Simulation summary

1. HfZr$_2$NbN$_4$ [P3m1]: r²SCAN N(E) within ~0.2 eV of E$_F$ 0.362 states/eV per atom
2. CdZn3S4 [R3m]: PBEsol volume per atom 20.5 Å^3/atom
3. Zr$_2$WIn [P4/mmm]: MS-PBEl heat of formation -0.18 eV/atom
4. LaRhP [I4$_1$md]: optB88-vdW volume per atom 21.0 Å^3/atom
5. TiTaGaAl [Pmmm]: HISS N(E) within ~0.2 eV of E$_F$ 0.364 states/eV per atom, avg. Fermi velocity v$_F$ 7.236 10⁵ m/s, isotropic shear modulus μ (Hill approximation) 91.18 GPa, VRH Young's modulus 228.7 GPa, Poisson's ratio (Voigt–Reuss–Hill average) 0.254, v$_L$ (polycrystal) 5.695 km s⁻¹
6. Os$_2$B$_3$ [P6$_3$/mmc]: PET-OMAD-S (machine-learned potential) C44 208.4 GPa, Poisson's ratio (Voigt–Reuss–Hill average) 0.257, v$_L$ (polycrystal) 6.355 km s⁻¹, aggregate shear-wave velocity V$_S$ 3.636 km s⁻¹, elastic Debye temperature θ$_D$ 568.6 K
7. MgAs2O6 [P-31m], -1.6% uniaxial strain along [11-20]: r²SCAN (remark: without LO-TO splitting) top zone-centre optical mode 762 cm-1
8. LiGaSSe [I2$_1$2$_1$2$_1$], -2% biaxial strain in the (010) plane: r²SCAN (remark: without LO-TO splitting) top zone-centre optical mode 377 cm-1
9. Ba$_2$CN$_2$Br$_2$ [C2/m], -1.5% biaxial strain in the (001) plane: LDA average electronic part of the relative permittivity 3.451, long-wavelength index of refraction (isotropic average) 1.858
10. 27R-SiC, -1.6% biaxial strain in the (0001) plane: r²SCAN out-of-plane strain ε$_⊥$ for the (0001) orientation 0.296 %
11. Cs$_2$H$_2$SSe [P1]: HSE06 volume per atom 33.6 Å^3/atom
12. MgLa2SiO6 [R-3]: SOGGA11 average electronic part of the relative permittivity 4.897, long-wavelength index of refraction (isotropic average) 2.213, birefringence Δn (n$_e$ − n$_o$) 0.027
13. TaV$_2$N [C2/m]: r²SCAN volume per atom 12.3 Å^3/atom
14. Fe$_2$Co$_3$Pt [P4mm]: r²SCAN+rVV10 N(E) within ~0.2 eV of E$_F$ 0.639 states/eV per atom, DOS spin polarization near E$_F$ -62.09 %, maximum local spin moment 3.123 Bohr magnetons
15. KLiCdTe$_2$ [P3m1]: r²SCAN directional harmonic mean hole mass ⟨1/m$_h$*⟩⁻¹ 0.497 m_e
16. GeSiC$_2$ [P$\bar{4}$m2]: r²SCAN0 calculated minimum vertical band gap 3.591 eV
17. Ga$_2$Te$_5$ [I4/m], +2.25% uniaxial strain along [100], other dimensions held: MACE-MPA-0 (machine-learned potential) ΔE vs. the undeformed cell 1.682 meV per atom, σ$_{uniaxial}$ (tensile > 0) 0.707 GPa
18. PbCd2SeTe2 [Cm], -0.75% uniaxial strain along [010]: mBJ calculated minimum vertical band gap 2.290 eV
19. YO$_2$ [C2/m]: PBEsol elastic Debye temperature θ$_D$ 455.0 K
20. SrSnO$_3$ [Cmcm]: r²SCAN+rVV10 volume per atom 13.1 Å^3/atom; vs lab value: SrSnO3 (Pnma): volume = 13.07 Å³/atom (diffraction)
21. HfNiAl$_5$ [P4/mmm]: PBEsol frequency of the lowest Γ-point optical mode (negative values denote imaginary frequencies) 142.4 cm-1, phonon-limited basal-plane resistivity at 300 K 15.11 μΩ·cm, phonon-limited resistivity along the c axis at 300 K 30.88 μΩ·cm, electron-phonon coupling strength λ 0.378, mean free path of electrons at 300 K 8.202 nm
22. LiBS$_2$ [I$\bar{4}$2d]: LDA heat of formation -0.95 eV/atom
23. SnPtS2Se2 [C2/m]: r²SCAN+rVV10 (remark: doubtful) average electron effective mass 0.47 m_e
24. TiNbMoSi6 [P2]: r²SCAN N(E) within ~0.2 eV of E$_F$ 0.307 states/eV per atom